First-principles data

InAlAsSb in P3m1, No. 156 | PET-OMat-S (machine-learned potential) | mean atomic volume 29.9 Å^3/atom
cubic perovskite SrNbO3, -1.5% uniaxial strain along [110] | PET-OMAD-S (machine-learned potential) | mean atomic volume 12.9 Å^3/atom; vs measured: unstrained SrNbO3 (Pnma): volume = 13.07 Å³/atom (diffraction)
AuAlI4 in R-3m, No. 166, at 2 GPa | PBE+D3(BJ) | mean atomic volume 29.1 Å^3/atom
Zr4Ti2NbN7 in R-3m, No. 166, +0.5% biaxial strain in the (0001) plane | PBE | mean atomic volume 11.3 Å^3/atom